Computed values

Formula, Symmetry, Case, Method, Remark, Result, lab value
Mg3Zn3Se5Te, P3m1, -, BLYP, -, mean electron effective mass 0.15 m_e, -
Ti2TaVGe2, Immm, -, HSEsol+SOC, -, volume 15 Å³/atom, -
V5Ru4Ir, P4/mmm, -, PET-OMat-S (machine-learned potential), -, bulk modulus 234 GPa, -
wurtzite AlSb, -, -, r2SCAN, -, volume 30 Å³/atom, AlSb (F-43m): volume 28.86 Å³/atom (diffraction)
4Hb-TaSe2, P6_3/mmc, (10-10) plane strained biaxially by +2.4%, rev-vdW-DF2, -, volume 23 Å³/atom, unstrained TaSe2 (P63/mmc): volume 21.75 Å³/atom (diffraction)
HfFe2Sn3, Cmmm, -, TM, doubtful: it includes the strain energy of another functional's geometry, formation energy -0.1 eV/atom, -
Sn3Sb6Te11Se, Cm, -, LAK, doubtful: it includes the strain energy of another functional's geometry, formation energy -0.1 eV/atom, -
Au3AsSe4, P-43m, -, BEEF-vdW, -, density of states within about 0.2 eV of the Fermi level 0.655 states/eV per atom; shear modulus (Hill average) 7.79 GPa; Young's modulus (Hill average) 22.26 GPa; elastic constant C11 57.52 GPa; elastic constant C12 48.90 GPa; elastic constant C44 11.59 GPa, -
FeF3, Pm-3m, ↑↓↑↓ spin order, LDA (VWN), -, net magnetic moment 0.0 μB/atom, -
ZnSi5, Cmmm, -, vdW-DF3-opt1, doubtful: it includes the strain energy of another functional's geometry, formation energy 0.5 eV/atom, -
Ta6W5Al, Immm, -, PBEsol, -, volume 17 Å³/atom, -
Zr3PdNiCuAl3, P-6, (11-20) plane strained biaxially by +1.5%, HSE06, -, calculated band gap 0.0 eV, -
CrGa12, Im-3, -, PBEsol, -, lowest optical phonon at the zone centre (negative if imaginary) 73.94 cm⁻¹, -
Ba2Au6In, Fm-3m, -, vdW-DF-cx, doubtful, density of states within about 0.2 eV of the Fermi level 0.263 states/eV per atom, -
HfSn3SSe7, P3m1, -, rVV10, -, hole mass (harmonic mean over directions) 0.558 m_e; shear modulus (Hill average) 18.52 GPa; Young's modulus (Hill average) 47.17 GPa; elastic constant C11 100.0 GPa; elastic constant C12 27.41 GPa, -
Te3Se4, C2/m, at 1.5 GPa, rev-vdW-DF2, -, density of states within about 0.2 eV of the Fermi level 0.194 states/eV per atom, -